Computed values

crystal; symmetry; case; functional; result; observed
monoclinic BaNb₂O₆; C2/m, no. 12; at the lattice parameters of SrNb₂O₆; HSE06 hybrid DFT; calculated band gap 4.9 eV; unstrained BaNb2O6 (C2221): band gap = 3.84 eV (powder, diffuse reflectance)
orthorhombic As₂Te₃; Pnma, no. 62; -; rVV10; volume 32 Å³ per atom; As2Te3 (C2/m): volume = 28.25 Å³/atom (diffraction)
rhombohedral CoNi₂Cu; R3̄m, no. 166; -; EAM (force field); "second-order elastic constant C44 64.12 GPa; Voigt-Reuss-Hill Poisson ratio ν_VRH 0.299; speed of sound (longitudinal, polycrystalline) 5.402 km/s; transverse acoustic velocity vT in polycrystalline form 2.892 km/s; θD from the mean sound velocity 430.1 K"; -
tetragonal Ni₂CuAl; I4/mmm, no. 139; under biaxial strain of +0.5% in the (001) plane; DFT (PBEsol); lowest optical-branch frequency at the BZ center (negative for an imaginary mode) 196.3 cm^-1; -